{"formula": "Ag2 Ba4 O1", "sg": "P21/m, no. 11", "case": "neutral V_Ba center (14-fold site), vs. pure elements, 28 atoms/cell", "xc": "r2SCAN+SOC", "remark": "doubtful: it includes the strain energy of another functional's geometry", "ΔE_f [eV]": 1.74}
{"formula": "B1 Ba2 Pt6 Sb1", "sg": "R-3m, no. 166", "case": "neutral V_Ba center, 30-atom simulation cell", "xc": "rev-vdW-DF2", "density of states N(E) averaged over approximately E_F ± 0.4 eV [states/eV per atom]": 0.455}
{"formula": "CsAuSe3", "sg": "C2/c", "case": "(001) surface, 14.1 Å film", "xc": "HSE06", "E_vac − E_VBM [eV]": 5.43}
{"formula": "Al2 Ca1 Pt1", "sg": "R3m, no. 160", "xc": "PET-MAD-S 1.6 (machine-learned potential)", "G_H [GPa]": 39.65, "aggregate Young's modulus Y (VRH) [GPa]": 99.80, "second-order elastic constant C11 [GPa]": 159.5, "second-order elastic constant C12 [GPa]": 61.82, "second-order elastic constant C13 [GPa]": 29.27, "second-order elastic constant C33 [GPa]": 93.51}
{"formula": "Mg1 Mo1 Zr2", "sg": "P4/mmm, no. 123", "xc": "LDA", "remark": "doubtful: it includes the strain energy of another functional's geometry", "E_form [eV/atom]": 0.01}
{"formula": "Li3 O4 V1", "sg": "P2/c, no. 13", "xc": "SevenNet-l3i5 (machine-learned potential)", "atomic volume [Å³ per atom]": 8.8, "measured": "Li3 O4 V1 (Pmn21): volume = 10.65 Å³/atom (diffraction)"}
{"formula": "Ge1 Se1", "sg": "R-3m, no. 166", "case": "two-dimensional crystal, thickness of 2 layers", "xc": "HSE06", "E_vac − E_VBM [eV]": 4.73, "measured": "Ge1 Se1 (orthorhombic layered, Pnma): ionisation energy = 5.48 eV (XPS)"}
{"formula": "Ga3 In1 Se2 Te2", "sg": "Cm, no. 8", "xc": "SevenNet-l3i5+D3(BJ) (machine-learned potential)", "atomic volume [Å³ per atom]": 28.9}
{"formula": "B3 Cs1 H3", "sg": "Fm-3m, no. 225", "case": "neutral Cs_i center, vs. pure elements, 28 atoms/cell", "xc": "r2SCAN+D3(BJ)", "remark": "doubtful: it includes the strain energy of another functional's geometry", "ΔE_f [eV]": 3.91}
{"formula": "Cu5 Si1", "sg": "Cm, no. 8", "case": "neutral V_Cu center (site 1 of 5), 36-atom host supercell, Cu-rich regime", "xc": "LDA", "remark": "doubtful: it includes the strain energy of another functional's geometry", "ΔE_f [eV]": 0.89}
{"formula": "Ag1 Au1 Cu1 Ga2", "sg": "Fmm2, no. 42", "xc": "LDA", "remark": "doubtful: it includes the strain energy of another functional's geometry", "energy of mixing ΔE_mix (reference states: Ag2CuGa2 and Au2CuGa2, both in space group I4mm) [meV/atom]": -21.41}
{"formula": "S7 Sn4 Te1", "sg": "Fmm2, no. 42", "xc": "r2SCAN+D3(BJ)", "electron effective mass [m₀]": 0.20}
{"formula": "Ba1 K1 Sb1", "sg": "F-43m, no. 216", "case": "(110)-oriented surface, 17.3-Å-thick slab", "xc": "r²SCAN", "EA [eV]": 1.94}
{"formula": "Fe5 Ga1 Ge2", "sg": "I4/mmm, no. 139", "case": "neutral V_Fe center (next to 8 Fe), vs. pure elements, 32 atoms/cell", "xc": "r²SCAN", "remark": "doubtful: it includes the strain energy of another functional's geometry", "ΔE_f [eV]": 1.53}
{"formula": "Co3 Ge1 Y2", "sg": "P63/mmc, no. 194", "case": "neutral V_Ge center, 36-atom simulation cell", "xc": "PBEsol", "density of states N(E) averaged over approximately E_F ± 0.4 eV [states/eV per atom]": 1.162, "degree of spin polarisation around E_F [%]": -20.06, "total spin moment per cell [μB]": 3.813, "largest single-site spin moment (m_max) [μB]": 0.531}
{"formula": "Ga3 P1 Sb2", "sg": "Pmm2, no. 25", "case": "Te_Sb center (site 3 of 3), 1 of 8 replaced", "xc": "HSE06", "computed largest gap near E_F [eV]": 0.477, "computed E_gap (HOMO-LUMO) [eV]": 0.000}